{"compound": "Pb₄Se₅Sn", "space_group": "I4/mmm", "method": "PBEsol", "stiffness matrix element C44 [GPa]": 17.17, "Poisson's ratio (Hill)": 0.259, "longitudinal sound velocity vl (polycrystalline) [km/s]": 3.421, "transverse acoustic velocity vT in polycrystalline form [km/s]": 1.950, "ΘD (elastic) [K]": 210.5}
{"compound": "LiTa2O5", "space_group": "Pmmn", "method": "HSEsol", "calculated band gap Eg [eV]": 0.00}
{"compound": "FePt", "space_group": "R3̄m", "method": "revTPSS", "magnetization M [μB/atom]": 1.58, "observed": "FePt (P4/mmm): saturation moment per atom = 1.7 μB (magnetization)"}
{"compound": "La₂MnO₆Sn", "space_group": "C2/m", "system": "+2% uniaxial strain along [100]", "method": "PBEsol", "calculated band gap Eg [eV]": 0.43}